DFT results

r²SCAN+D4 run on In3AsS3 (Cm, #8), +4.5% [001] uniaxial strain, lateral dimensions fixed finished: strain energy = 10.37 meV atom⁻¹, σ (uniaxial, tension positive) = 2.592 GPa
EAM (force field) run on Pt5Au (P4/mmm, #123), (001) plane strained biaxially by +2.4% finished: strain energy = 5.052 meV atom⁻¹, mean in-plane stress (negative in compression) = 1.807 GPa
PET-MAD-S 1.6 (machine-learned potential) run on orthorhombic LaTaO4, (100) plane strained biaxially by +3% (remark: without LO-TO splitting) finished: maximum zone-center phonon frequency (no LO-TO splitting) = 782 1/cm [experiment: unstrained LaTaO4 (P21/c): highest zone-centre phonon 832 cm⁻¹ (polycrystal, 97.5% dense, infrared reflectivity fit)]
PBEsol on HSE06 bands+SOC run on TaRuAs (F-43m, #216) finished: direction-averaged μe at 300 K = 504.5 cm²/Vs, electron mobility μn (avg. in strained plane, T = 300 K) = 504.5 cm²/Vs, 300 K electron mobility, perpendicular to the plane of strain = 504.5 cm²/Vs, directionally averaged hole mobility at 300 K = 154.7 cm²/Vs, mean in-plane hole mobility at 300 K (plane of strain) = 154.7 cm²/Vs, p-type carrier mobility at 300 K, perpendicular to the plane of applied strain = 154.7 cm²/Vs
PET-MAD-S 1.6 (machine-learned potential) run on CsCaP (P4/nmm, #129), P = 4 GPa finished: V/N = 30.6 Å3/atom
GGA-PBEsol run on InS (Pnnm, #58), (010) plane strained biaxially by -4.5% (remark: doubtful: it relaxed to a cell whose proportions differ from the given one's by over 8%) finished: lowest zone-center optical phonon frequency (negative if imaginary) = 39.81 1/cm, average ε∞ = 12.32, directionally averaged long-wavelength refractive index = 3.510
rVV10 run on HfS3 (P21/m, #11), +4.5% [010] uniaxial strain, lateral dimensions fixed (remark: without LO-TO splitting) finished: maximum zone-center phonon frequency (no LO-TO splitting) = 494 1/cm [experiment: unstrained HfS3 (P21/m): highest zone-centre phonon 527 cm⁻¹ (298 K, Ag mode, Raman)]
r²SCAN run on Mn3Co4Ge (I4/mmm), -0.8% biaxial strain in the (100) plane finished: lowest zone-center optical phonon frequency (negative if imaginary) = 178.6 1/cm
PET-OMat-S (machine-learned potential) run on Pt6AuAs (Fm-3m, #225), constrained to the Pt6AuSb lattice (remark: without LO-TO splitting) finished: maximum zone-center phonon frequency (no LO-TO splitting) = 170 1/cm
GGA-PBEsol run on Fe6Ni3Si2Ge (Imm2, #44) finished: formation energy from the elements = -0.28 eV/atom
HSE run on CuAl2 (Cmmm, #65) finished: calculated bandgap = 0.00 eV [experiment: CuAl2 (CuAl2 type, I4/mcm): band gap 0 eV (a metal, no gap)]
OFR2 run on ZrNbWPd (Immm, #71), uniaxially strained by -2% along [010] finished: DOS near EF (about ±0.2 eV) = 0.750 states/eV per atom
HSE run on ordered AlAs0.25Sb0.75 (P3m1, #156) finished: calculated bandgap = 0.93 eV
HSE run on InGa3Al4Sb8 (R3m) finished: formation energy from the elements = -0.26 eV/atom
r²SCAN run on Zn4OS3 (Pmn21, #31) finished: V/N = 17.3 Å3/atom
GGA-PBEsol run on Mg6Zn2N (P4/mmm, #123) finished: V/N = 17.2 Å3/atom
GW (G0W0 from PBEsol) run on rutile SnO2, (100) plane strained biaxially by +0.75% finished: calculated minimum direct band gap = 2.423 eV [experiment: unstrained SnO2 (rutile, P42/mnm): band gap 3.5 eV]
GGA-PBEsol run on RaSnCl6 (R-3, #148) finished: average ε∞ = 3.760, directionally averaged long-wavelength refractive index = 1.939, ne − no = 0.099
GGA-PBEsol run on YCuSnSeS2 (Cc, #9) finished: harmonic mean of the directional hole effective masses = 0.641 m0, modulus of rigidity (Hill average) = 27.22 GPa, E_Hill = 67.19 GPa, maximum phonon frequency at Γ (simulation cell) = 295.8 1/cm, E_mix (ref. YCuSnS3 and YCuSnSe3, both Ama2) = -4.341 meV atom⁻¹, Poisson's ratio (Voigt–Reuss–Hill average) = 0.234
GGA-PBEsol run on NaAgSe (F-43m) finished: modulus of rigidity (Hill average) = 17.51 GPa, E_Hill = 46.41 GPa, single-crystal elastic constant C11 = 66.38 GPa, single-crystal elastic constant C12 = 33.06 GPa, single-crystal elastic constant C44 = 18.11 GPa, Poisson's ratio (Voigt–Reuss–Hill average) = 0.325
r²SCAN run on ordered ZrTe0.75Se0.25 (C2, #5) finished: lowest zone-center optical phonon frequency (negative if imaginary) = 93.67 1/cm
HSE run on ZnInGa (P4/nmm) finished: DOS near EF (about ±0.2 eV) = 0.368 states/eV per atom
MS2 run on Pb4CGe3 (P-4m2, #115) finished: DOS near EF (about ±0.2 eV) = 0.247 states/eV per atom
HSE06+D3(BJ) run on SbSeBr (R3m) finished: calculated bandgap = 1.28 eV [experiment: SbSeBr (SbSI type, Pnma): band gap 1.84 eV]